Simulation summary

Ge2Si2BiAs5 (P-3m1) | r²SCAN+rVV10 | average volume per atom 24.9 A^3/atom
RbFe2F6 (Imma) | r²SCAN+U | average volume per atom 15.7 A^3/atom [observed: RbFe2F6 (Pnma): volume 14.78 Å³/atom (296 K, diffraction)]
DyPtP (P-6m2) | DFT (PBE) | average volume per atom 19.1 A^3/atom
TaNb<sub>4</sub>SiB<sub>2</sub> (I4/mcm) | DFT (r2SCAN) | average volume per atom 14.2 A^3/atom